Computed values

The (11-20) surface of VNiF (R3m) (3.9 Å film) was studied in GGA-PBE, where its DOS within ~0.2 eV of E_F equals 1.297 states/eV per atom.
The (112̄0) surface of wurtzite gallium(III) antimonide (8.6 Å film) was studied in r²SCAN, where its calculated min. direct gap equals 1.542 eV. When GaSb (P63mc) is measured, the band gap is 0.84 eV (nanostructure, monochromated valence EELS onset).
Neutral C on the Si site (next to 4 C) in Sn₂Si₃C₄Ge (Cm, no. 8) (30-atom cell) was studied in GGA-PBE, where its average displacement of first-nearest-neighbor atoms away from the defect site equals -0.248 Å and its max. displacement of host atoms equals 0.252 Å.
The (110) surface of pyrite-type palladium diselenide (9.0 Å film) was studied in r²SCAN (remark: doubtful: it includes the strain energy of another functional's geometry), where its surface energy equals 0.6 J/m².
Within SevenNet-l3i5 (machine-learned potential), Ni4Pt2Si3 (Amm2) is found to have a volume per atom of 13 Å³ per atom.
YF₃ (yttrium(III) fluoride) (Pnma, no. 62) was studied in GGA-PBE, where its lattice parameter a equals 6.168 Å, its unit-cell parameter b equals 6.906 Å, its c lattice constant equals 4.813 Å, its ρ_calc equals 4.727 g/cm3, its average nearest-neighbor distance equals 2.240 Å and its minimum atomic pair distance r_min equals 2.180 Å. Measurements on YF3 (Pnma) find a = 6.354, b = 6.854, c = 4.395 Å (diffraction, on the paper's own axes) and a density of 5.069 g/cm³.
γ-nickel was studied in PW91, where its DOS within ~0.4 eV of E_F equals 1.508 states/eV per atom, its spin polarisation of the electronic states near the Fermi level equals -63.96 % and its maximum local spin moment equals 0.623 Bohr magnetons. In experiments on it, the ordered moment is 0.6 μB (fcc, for Ni, 0 K, neutron diffraction).
NaH (Fm-3m) was studied in PBEsol+D3(BJ), where its volume per atom equals 13 Å³ per atom. In the lab, it shows a volume of 14.53 Å³/atom (diffraction).
TiMo₃C₂N₂ (P3̄m1, no. 164) was studied in r²SCAN, where its lattice parameter a equals 2.901 Å and its c lattice constant equals 11.22 Å.
Within MEAM (force field), Mn₃Fe₃Co₂ (P4̄m2, no. 115) is found to have a C44 of 111.3 GPa and a VRH Poisson's ratio of 0.338.
Within MACE-MPA-0 (machine-learned potential), CoPdNi2 (C2/m) is found to have a bulk modulus B of 192 GPa.
Within PBE+U, TiGe₂O₆ (C2, no. 5) is found to have a volume per atom of 15 Å³ per atom.
The (001) surface of galena (lead monosulfide) (8.8 Å film) was studied in GGA-PBE, where its E_vac − E_CBM equals 3.5 eV. Measurements on PbS (Fm-3m) find an electron affinity of 4.6 eV (300 K).
Within GGA-PBEsol, YAlSc4N6 (Cm) (remark: doubtful: it includes the strain energy of another functional's geometry) is found to have a formation energy of -1.8 eV atom⁻¹.
hexagonal Pd₂Ge was studied in LDA, where its lattice parameter a equals 6.621 Å, its c lattice constant equals 3.409 Å, its ρ_calc equals 10.99 g/cm3, its average nearest-neighbor distance equals 2.496 Å and its minimum atomic pair distance r_min equals 2.445 Å. Experimentally, it has a = 6.673, c = 3.386 Å (Fe2P type) and a density of 10.69 g/cm³ (Fe2P type, X-ray density).
Within GGA-PBE, LuIn₃ (Pm3̄m, no. 221) (remark: doubtful) is found to have a DOS within ~0.4 eV of E_F of 0.359 states/eV per atom.
A sheet of AuBr (P42/ncm) (1 layer) was studied in PBEsol+D3(BJ), where its E_vac − E_CBM equals 3.3 eV.
The (101̄1) surface of rhombohedral elemental bismuth (R3̄m, no. 166) (14.8 Å film) was studied in GGA-PBE, where its WF equals 4.2 eV. Experiment gives Bi (R-3m) a work function of 4.4 eV (average of many determinations).
CsRb₅O₆ (Imm2, no. 44) was studied in GGA-PBEsol, where its ρ_calc equals 4.066 g/cm3, its average nearest-neighbor distance equals 2.151 Å, its lattice parameter a equals 6.011 Å, its unit-cell parameter b equals 12.56 Å, its c lattice constant equals 7.097 Å and its mean interatomic distance between cesium and its 6 nearest neighbouring atoms equals 2.906 Å.
A (111) film of Fe (about 8 Å thick) was studied in PW91, where its WF equals 3.9 eV.
Within GGA-PBEsol, a neutral Al vacancy (site 5 of 6) in Ti2CoAl3 (Pmm2) (48-atom cell) is found to have a DOS within ~0.4 eV of E_F of 0.768 states/eV per atom, a spin polarisation of the electronic states near the Fermi level of 0.71 %, a total magnetic moment per cell of 2.516 Bohr magnetons and a maximum local spin moment of 0.819 Bohr magnetons.
VNbC₂ (P6̄m2, no. 187) was studied in GGA-PBEsol, where its volume per atom equals 10 Å³ per atom.
Within r2SCAN+D3(BJ), a Hg atom occupying an Al lattice site in ordered Al₀.₅Ga₀.₅H₃ (Imma, no. 74) (1 in 4) (remark: doubtful: it includes the strain energy of another functional's geometry) is found to have an energy of substitution of 3.4 eV.
The (110) surface of face-centered cubic titanium (22.9 Å film) was studied in GGA-PBE, where its DOS within ~0.2 eV of E_F equals 1.597 states/eV per atom.